First-principles data

alpha-cristobalite GeO2 in P41212 / r2SCANh / computed band gap E_g 4.79 eV; vs observed: GeO2 (rutile, P42/mnm): band gap = 4.68 eV (10 K, optical absorption)
(001) α-cristobalite SiO2 surface in No. 92, 5.3 Å film / HSE06 / computed band gap E_g 4.98 eV; vs observed: bulk SiO2 (quartz, P3121): band gap = 9.0 eV (approximate)
InGa2Al2As5 in Cm, (010) surface, 8.2 Å film / HSE06@PBE / computed band gap E_g 1.78 eV
(110) VTa2 surface in No. 139, 9.0 Å film / PBE / computed band gap E_g 0.00 eV
chalcopyrite ZnGeP2 in I-42d, (110) surface, 5.8 Å film / GLLB-SC / computed band gap E_g 0.92 eV; vs observed: bulk ZnGeP2 (I-42d): band gap = 2.0 eV (single crystal, absorption edge and electroreflectance)
(11-20) ZnCdMgO3 surface in No. 156, 8.4 Å film / HSE06@PBE / computed band gap E_g 2.57 eV
(0001) hexagonal close-packed Lu surface, 16.4 Å film / revPBE / computed band gap E_g 0.00 eV; vs observed: bulk Lu (P63/mmc): band gap = 0 eV (a metal, no gap)
TiCrC2 in R-3m, (11-20) surface, 5.9 Å film / RPBE (remark: doubtful) / computed band gap E_g 0.00 eV
(11-20) SiC surface in No. 194, 4.3 Å film / PBEsol / computed band gap E_g 0.00 eV; vs observed: bulk SiC (6H): band gap = 3.03 eV (indirect; same value listed for 0 K and room temperature)
NaLiTi2O4 in C2/m / PBEsol / computed band gap E_g 0.00 eV
SnSiO4 in Cmmm / PBE / computed band gap E_g 1.98 eV
CuCl, slab model of the (110) surface, about 9 Å thick, with I for the outermost Cl / HSE06 / computed band gap E_g 2.02 eV